DFT results

1. AgAl3As2Se2 (P-4m2, no. 115): PBEsol orientationally averaged effective hole mass (harmonic average) 0.302 m₀
2. tetragonal CsO2 (I4/mmm), -1.2% biaxial strain in the (001) plane: r2SCAN mean Fermi speed 0.946 10⁵ m/s, E_strain 1.861 meV per atom, ⟨σ∥⟩ (tension positive) -0.800 GPa
3. Na4BaAs2 (R-3m, no. 166): r2SCAN+rVV10 (remark: doubtful: it includes the strain energy of another functional's geometry) enthalpy of formation -0.76 eV per atom
4. ordered Hf0.25Zr0.75O2 (P-4m2, no. 115): PBEsol average volume per atom 11.0 Å³/atom
5. Nb3ZrSi2Sn2 (P-6m2, no. 187): r2SCAN (remark: doubtful) DOS within ~0.4 eV of EF 0.479 states/eV per atom
6. ScPtCo2 (P4/mmm, no. 123), up-up-down-down antiferromagnetic order: PBEsol magnetic moment 0.00 μB per atom
7. Cu3Al (P6_3/mmc, no. 194), (10-10) biaxial strain, ε = -0.75%: PBEsol average volume per atom 11.9 Å³/atom
8. CuNi2Se4 (C2/m, no. 12): r2SCAN+rVV10 (remark: doubtful: it includes the strain energy of another functional's geometry) enthalpy of formation -0.27 eV per atom
9. Ru3Ir (Immm, no. 71): r2SCAN enthalpy of formation 0.49 eV per atom
10. ordered Cd0.75Hg0.25S0.25Se0.75 (P3m1, no. 156): r2SCAN lowest zone-center optical phonon frequency (negative if imaginary) 22.17 cm⁻¹
11. C6H10O6 (C2, no. 5), at p = 6 GPa: r2SCAN+D3(BJ) average volume per atom 7.2 Å³/atom [experiment: C6H10O6 (C2) at ambient pressure: volume 9.23 Å³/atom (296 K, diffraction)]
12. GaVO4 (Cmmm, no. 65): LDA (VWN) orientationally averaged effective hole mass (harmonic average) 1.804 m₀
13. Pb3O4 (Pbam, no. 55), (001) biaxial strain, ε = +1%: HSE12s computed E_gap 2.11 eV [experiment: unstrained Pb3O4 (P42/mbc): band gap 2.1 eV (diffuse reflectance spectroscopy)]
14. Ca2BiInS5 (Cmc2_1, no. 36), at p = 2 GPa: HSE12 computed E_gap 2.67 eV
15. AgZn5 (Cmmm, no. 65), (001) biaxial strain, ε = +2.4%: r2SCAN (remark: doubtful) E_strain 5.349 meV per atom
16. Fe3Co3Pt2 (Fmmm, no. 69), ε_biax = -2.25% in the (010) plane, all other strains zero: HSE06 (remark: doubtful: the cells may be in different spin or electronic states, so their differences needn't come from the stated change) DOS within ~0.2 eV of EF 0.375 states/eV per atom, spin polarisation of the electronic states near the Fermi level -48.65 %, largest on-site spin moment 3.284 μB
17. TiPtGa (P6_3/mmc, no. 194): r2SCAN computed E_gap 0.00 eV
18. Mg5BeNiSe8 (Immm, no. 71): PBEsol bulk modulus B0 56 GPa
19. PtNi4 (I4/m, no. 87), ε_biax = +2.4% in the (001) plane, all other strains zero: PBEsol magnetic moment 0.59 μB per atom
20. MgNbCo2 (Fm-3m, no. 225): PBEsol (remark: without LO-TO splitting) highest phonon wavenumber at q = 0 (without LO–TO splitting) 347 cm⁻¹
21. Hf2C (P-3m1, no. 164): PBEsol C13 63.04 GPa, C33 274.7 GPa, C44 33.08 GPa, Poisson's ratio (Hill) 0.288, polycrystalline longitudinal sound velocity 4.296 km s⁻¹, polycrystalline transverse sound velocity 2.343 km s⁻¹
22. CdAl2O4 (P2_1/m, no. 11), (001) biaxial strain, ε = -1%: TASK computed E_gap 4.15 eV
23. alpha-Sr2CrO4 (I4/mmm), spins parallel: r2SCAN-L DOS within ~0.4 eV of EF 0.349 states/eV per atom, spin polarisation of the electronic states near the Fermi level 99.35 %, largest on-site spin moment 1.861 μB
24. ordered Ta0.5Nb0.5Se4 (P422, no. 89): r2SCAN average volume per atom 22.9 Å³/atom
25. AlBiO3 (C2/m, no. 12), with the lattice vectors of ScBiO3: PBEsol (remark: doubtful) orientationally averaged effective hole mass (harmonic average) 2.259 m₀
26. Cs2SnO2 (P-1, no. 2): MACE-MPA-0 (machine-learned potential) bulk modulus B0 18 GPa
27. Ba2LaTaO6 (C2/m, no. 12): HSE06 computed E_gap 5.10 eV
28. In2CN2O2 (P6_3/mmc, no. 194): HSE06 computed E_gap 3.33 eV
29. C7H11NO5 (P-1, no. 2), -1% strain applied along the [010] axis: HSE06+D3(BJ) average volume per atom 8.8 Å³/atom [experiment: unstrained C7H11NO5 (P-1): volume 9.05 Å³/atom (295 K, diffraction)]
30. ordered ZrSn0.5Si0.5O4 (Imm2, no. 44): PBEsol orientationally averaged effective hole mass (harmonic average) 1.713 m₀
31. Al2B3P4As (R3m, no. 160): PBEsol (remark: doubtful: the gap is so narrow that the bands may be inverted) orientationally averaged effective hole mass (harmonic average) 0.398 m₀
32. tetragonal KNbO3, (110) biaxial strain, ε = +2%: HSE06 a-axis lattice constant 3.973 Å, c 4.216 Å, ρ_calc 4.494 g cm⁻³, mean nearest-neighbor separation 2.077 Å, minimum distance from Nb to its nearest neighbors 1.806 Å, largest Nb–ligand distance in the first coordination shell 2.410 Å [experiment: unstrained KNbO3 (Amm2): density 4.64 g/cm³ (298 K); unstrained KNbO3 (tetragonal perovskite, P4mm): a = 4.002, c = 4.064 Å]